{"compound": "chalcopyrite CuAlTe2", "method": "hybrid DFT (HSE06)", "computed direct band gap [eV]": 2.22, "theoretical density [g/cm3]": 5.19, "E_hull (compound itself excluded from the hull) [meV/atom]": -71, "measured": "band gap = 2.06 eV, density = 5.5 g/cm³ (chalcopyrite)"}
{"compound": "CaLaNi2", "space_group": "Amm2, no. 38", "method": "r²SCAN, for the best-conducting or the mean polarisation", "lowest plasmon energy for the electric field along the most conductive direction or averaged over directions [eV]": 10.19}
{"compound": "Nb2CH", "space_group": "P3m1, no. 156", "method": "DFT (r2SCAN)", "e-ph-limited resistivity at 300 K, minimised over current direction [μΩ·cm]": 10.83}
{"compound": "MgCr2V2Se8", "space_group": "Imm2, no. 44", "method": "DFT (r2SCAN)", "formation energy from the elements [eV atom⁻¹]": -0.92}
{"compound": "chalcopyrite CuGaS2", "space_group": "I-42d, no. 122", "system": "temperature: 300, mass of: Cu, mass: 107.9", "method": "Boltzmann equation in r²SCAN, with Cu's mass set to 107.9", "share of κ_lat due to interband phonon tunnelling at 300 K (r2SCAN, Boltzmann equation, mass substitution on one element) [%]": 1.50, "Γ_4ph/Γ_total of heat-carrying phonons at 300 K (r2SCAN, BTE, mass of one element changed) [%]": 15.6, "mean free path Λ50 at which the normalized cumulative κ_lat reaches 0.5 (r²SCAN BTE, one element's mass modified, T = 300 K) [nm]": 177.6, "κL along a at 300 K (BTE, r2SCAN, one element's mass modified) [W/mK]": 6.60, "κl,b (300 K, BTE, r2SCAN, mass substitution on one element) [W/mK]": 6.60, "κph ∥ c (300 K, phonon BTE, DFT-r2SCAN, modified mass for one element) [W/mK]": 7.31}
{"compound": "InGaS3", "space_group": "P61, no. 169", "method": "r²SCAN+rVV10", "cell volume per atom [Å^3/atom]": 23.3}
{"compound": "Ca5MnO6", "space_group": "C2/m", "method": "DFT (r2SCAN)", "net magnetization [μB per atom]": 0.00}
{"compound": "Mg4SiS6", "space_group": "Cc, no. 9", "method": "DFT (r2SCAN)", "bulk modulus K [GPa]": 41}
{"compound": "ZnIn2SnSb4", "space_group": "I-42m, no. 121", "method": "r²SCAN+rVV10", "highest principal lattice thermal conductivity (LTC) at 300 K from an r2SCAN phonon BTE calculation [W/mK]": 11.19}
{"compound": "(101) SrGa4Se7 surface", "space_group": "Pmn21, no. 31", "method": "r²SCAN+rVV10", "surface energy σ [J/m^2]": 0.53}
{"compound": "Ti2InN MAX phase", "method": "r²SCAN, from the optical spectrum", "Drude plasma frequency [eV]": 3.39}
{"compound": "Gd5Y3O12", "space_group": "I212121, no. 24", "method": "Boltzmann equation in r²SCAN", "relative coherence contribution to the lattice thermal conductivity at 300 K (BTE, r2SCAN) [%]": 5.79, "r2SCAN Boltzmann-equation mean phonon linewidth relative to frequency at 300 K [%]": 1.47}
{"compound": "InGeSe", "space_group": "R-3m, no. 166", "method": "DFT (r2SCAN)", "net magnetization [μB per atom]": 0.00}
{"compound": "Sr3As4", "space_group": "Fdd2", "method": "r²SCAN+rVV10 with the gap of HSE06, with independent particles", "imaginary part of the film's refractive index at 365 nm": 1.38, "real part of the film's complex refractive index at 365 nm": 2.95}
{"compound": "LiInTe2", "space_group": "I-42d, no. 122", "method": "HSE06+D3", "computed direct band gap [eV]": 2.47, "computed band gap including spin-orbit coupling [eV]": 2.16, "theoretical density [g/cm3]": 5.08, "E_hull (compound itself excluded from the hull) [meV/atom]": -23, "measured": "band gap = 1.46 eV (chalcopyrite), band gap = 1.5 eV (tetragonal, direct), density = 4.87 g/cm³ (tetragonal)"}
{"compound": "(111) CuNbO3 surface", "space_group": "C2/m, no. 12", "method": "r²SCAN+U", "remark": "perhaps lowered by a distortion", "surface energy σ [J/m^2]": 0.63}
{"compound": "AgZnGaS3", "space_group": "I-42d", "method": "TASK", "computed Eg [eV]": 2.58}
{"compound": "La3PbC", "space_group": "Pm-3m, no. 221", "method": "r²SCAN+rVV10", "minimum plasma frequency over all directions [eV]": 2.94, "largest principal plasma frequency [eV]": 2.94, "Drude plasma frequency for E ∥ a [eV]": 2.94, "ωp (E ∥ b) [eV]": 2.94, "plasma frequency along the c axis [eV]": 2.94, "square root of the Fermi-surface average of v_F² [10⁵ m/s]": 4.38}
{"compound": "HfZr2N4", "space_group": "Pnma", "method": "hybrid DFT (HSE06)", "computed Eg [eV]": 1.11}
{"compound": "luzonite-type In0.25Ga0.75P", "method": "r²SCANh", "remark": "without LO-TO splitting", "highest optical phonon frequency at Γ [1/cm]": 373}
{"compound": "PbGe3Se4", "space_group": "Pm, no. 6", "method": "r²SCAN+rVV10", "theoretical density [g/cm3]": 6.21, "E_hull (compound itself excluded from the hull) [meV/atom]": 45, "cohesive energy [eV atom⁻¹]": 3.57}
{"compound": "LuWO4", "space_group": "P2/c, no. 13", "method": "harmonic phonons (r²SCAN+U+rVV10, with PBEsol+U's Born charges)", "lowest q = 0 optical phonon wavenumber at the r2SCAN+U level (negative for an unstable mode) [1/cm]": 108, "r2SCAN+U maximum zone-center phonon frequency without the nonanalytic correction [1/cm]": 828, "lowest phonon frequency at cell-doubling wave vectors (r2SCAN+U, negative if imaginary) [1/cm]": 61, "largest imaginary phonon frequency (r2SCAN+U, reported as negative, 0 if none) [1/cm]": 0, "maximum phonon frequency (r2SCAN+U) [1/cm]": 846, "average vibrational frequency from r2SCAN with a Hubbard U correction [1/cm]": 362}
{"compound": "SrY8Co4", "space_group": "I4/m", "method": "DFT (r2SCAN)", "net magnetization [μB per atom]": 0.00}
{"compound": "ordered Ga0.875Al0.125P", "space_group": "F-43m, no. 216", "method": "DFT (r2SCAN)", "high-frequency dielectric constant ε∞ (r2SCAN)": 9.11}
{"compound": "Ti3GeO8", "space_group": "C222", "method": "r²SCAN+U+rVV10", "net magnetization [μB per atom]": 0.00}
{"compound": "SrCaF4", "space_group": "Cmc21, no. 36", "method": "hybrid DFT (HSE06)", "HSE06 IIR of the most intense line [km/mol per formula unit]": 238, "total IR intensity per unit volume (HSE06) [km/mol per Å³]": 14.56, "fraction of the total IR intensity in the strongest line (HSE06) [%]": 17, "frequency of the highest optical mode at Γ calculated with the HSE06 hybrid functional, neglecting LO–TO splitting [1/cm]": 426}
{"compound": "CuCd2InSe4", "space_group": "I-42m, no. 121", "method": "r²SCAN+rVV10", "bulk modulus K [GPa]": 59}
{"compound": "ordered Sc4.5Al1.5N", "space_group": "P-3m1, no. 164", "method": "DFT (r2SCAN)", "formation energy from the elements [eV atom⁻¹]": -0.90}
{"compound": "Sr4Bi2O", "space_group": "I4mm", "method": "Boltzmann equation in the hybrid HSE06", "mode-averaged relative phonon linewidth ⟨Γ/ω⟩ (HSE06 + BTE, 300 K) [%]": 9.52}
{"compound": "Li2Ge2O5", "space_group": "Ccc2, no. 37", "method": "hybrid DFT (HSE06)", "computed Eg [eV]": 5.35}
{"compound": "HgBeSe2", "space_group": "I-42d, no. 122", "method": "Boltzmann equation in r²SCAN", "relative coherence contribution to the lattice thermal conductivity at 300 K (BTE, r2SCAN) [%]": 8.52, "r2SCAN anisotropy ratio (max/min) of the lattice thermal conductivity κL at 300 K": 1.09, "lattice thermal conductivity along the least conductive direction at 300 K (r2SCAN) [W/mK]": 1.39, "mean fractional phonon linewidth ⟨Γ/ω⟩ at T = 300 K from r²SCAN [%]": 3.2, "mean κ_lat at T = 300 K obtained by solving the phonon Boltzmann equation with r2SCAN force constants [W/mK]": 1.47}
{"compound": "(112) Li3CuS2 surface", "space_group": "Ibam, no. 72", "method": "r²SCAN+rVV10", "surface energy σ [J/m^2]": 0.63}